GGA-PBE run on K2SnCl6 (Fm-3m), at 1 GPa finished: volume = 28.0 Å³ per atom [lab value: K2SnCl6 (Fm-3m) at ambient pressure: volume = 27.45 Å³/atom (diffraction)]
r²SCAN run on FeCo3Cr2O8 (Cm) finished: net moment = 0.07 μB per atom